PBE run on HfZrS6 (Pm) (remark: doubtful: it includes the strain energy of another functional's geometry) finished: formation enthalpy = -1.25 eV atom⁻¹
LDA run on InCl(100) surface (Cmcm), 8.6 Å thick film finished: calculated Eg (direct) = 1.742 eV
revPBE+D3(BJ) run on Cd2ZnTe3(100) surface (I-4m2), 6.7 Å thick film (remark: doubtful: it includes the strain energy of another functional's geometry) finished: γ_surf = 0.53 J/m²
PBE run on Au2CuSn3(11-20) surface (R-3c), 11.1 Å thick film (remark: doubtful: it includes the strain energy of another functional's geometry) finished: γ_surf = 0.79 J/m²
PBEsol run on Y2Sc2Si3 (P-6m2), neutral Si interstitial, 28-atom cell finished: largest host-atom relaxation distance = 1.475 Å
PBEsol run on GaAlSe3 (Cc) finished: formation enthalpy = -0.68 eV atom⁻¹
PBE run on CaWO4 (I41/amd) finished: highest phonon frequency at q = 0 for the cell used in the calculation = 938.7 1/cm
PBEsol run on Sn2Si5Ge7 (Imm2), H_i (q = 0) defect, 28-atom simulation cell, with respect to the elemental phases finished: energy of formation = 1.08 eV
r2SCAN run on hawleyite (CdS) (remark: doubtful: it includes the strain energy of another functional's geometry) finished: formation enthalpy = -0.79 eV atom⁻¹ [lab value: formation enthalpy -148 kJ/mol (give or take 0.022, at 298 K, by oxide melt solution calorimetry)]
PBE run on B2 CoTi finished: degree of spin polarisation around EF = 44.05 %, largest on-site spin moment = 0.965 μ_B
PBE run on In4AlP4As (R3m) finished: calculated bandgap energy = 0.58 eV
PBEsol run on Mg3ZnSi4O12 (C2) finished: formation enthalpy = -2.69 eV atom⁻¹
LDA run on AuAg3(0001) surface (P63/mmc), 7.1 Å thick film (remark: doubtful: it includes the strain energy of another functional's geometry) finished: γ_surf = 1.20 J/m²
PBE run on SbAs3Ta4O16 (P2) (remark: doubtful: the cell and its end members may not have kept one structure) finished: formation energy referenced to the Pnna phases of AsTaO4 and SbTaO4 = -1.148 meV/atom
HSE06+D3(BJ) run on InGaSb2(100) surface (Pmn21), 8.9 Å thick film finished: ionization energy = 5.14 eV
PBE run on RhIrO4(010) surface (Cmmm), 6.4 Å thick film finished: γ_surf = 1.06 J/m²
PET-OMat-S (machine-learned potential) run on AuAg7 (Pmm2), neutral Au vacancy, 32-atom cell, Ag-rich finished: energy of formation = 0.69 eV
PBE run on MgZnO2 (P3m1), N_O defect (next to 3 Mg and 1 Zn), sublattice concentration 1/18 finished: a-axis length = 3.320 Å, unit cell dimension c = 5.167 Å, mean dopant–neighbour distance over the 4 closest atoms = 2.029 Å, relative change in mean atomic volume = 0.450 %
rev-vdW-DF2 run on Cr2F3Cl3 (R3) finished: effective mass of electrons = 4.29 mₑ
PBEsol run on SnGe3 (P3m1) finished: a-axis length = 4.160 Å, unit cell dimension c = 20.63 Å
PBE run on Zr3Ti2N5 (C2/m) finished: near-Fermi-level density of states (DOS, window half-width ≈ 0.2 eV) = 0.411 states/eV per atom
PBE run on IrPd2NiGe2(010) surface (P21/m), 7.5 Å thick film finished: mean nearest-neighbour (NN) spacing = 2.436 Å, film thickness (nucleus to nucleus) = 5.919 Å, shortest interatomic distance = 2.341 Å
r2SCAN run on YN (P63/mmc), O substituting for N, 1 in 24 finished: a-axis length = 4.012 Å, unit cell dimension c = 4.904 Å, mean dopant–neighbour distance over the 5 closest atoms = 2.405 Å, relative change in mean atomic volume = -0.306 %
MACE-MPA-0+D3(BJ) (machine-learned potential) run on Ga6As5N (P31m) finished: V/N = 20.5 Å3/atom
PBEsol run on La2NiZnO6 (R-3) finished: a-axis length = 5.497 Å, unit cell dimension c = 13.02 Å
PBEsol run on CsCl-type TiOs, Au_Os defect, sublattice concentration 1/16 finished: near-Fermi-level density of states (DOS, window half-width ≈ 0.4 eV) = 0.345 states/eV per atom
r2SCAN run on C4Si (R-3m), Vac_C (q = 0) defect (site 4 of 4), supercell of 70 atoms (remark: doubtful: the moment doesn't fit the electron count, so bands are partly filled on this k-mesh) finished: total magnetization of the cell = 2.444 μ_B, largest on-site spin moment = 0.299 μ_B
r²SCAN+rVV10 run on corundum-type In2O3(0001) surface (R-3c), 4.9 Å thick film finished: electron affinity (EA) = 4.23 eV [lab value: In2O3 (Ia-3): electron affinity 4.5 eV]
PET-OMat-S (machine-learned potential) run on Hf3TiN2 (Amm2) finished: bulk modulus B = 190 GPa
rVV10 run on Bi4S3Se3 (Pm), sheet, 1 layer finished: formation enthalpy = -0.34 eV atom⁻¹
PBEsol run on GaAl2N3 (P3m1) finished: a-axis length = 3.135 Å, unit cell dimension c = 15.18 Å
HSE06@PBE run on langasite-type Ba3Zn3P2TeO14, As_P defect, sublattice concentration 1/4 finished: calculated maximum bandgap in the neighbourhood of the Fermi energy = 4.539 eV, calculated ε(lowest unoccupied) − ε(highest occupied) = 4.539 eV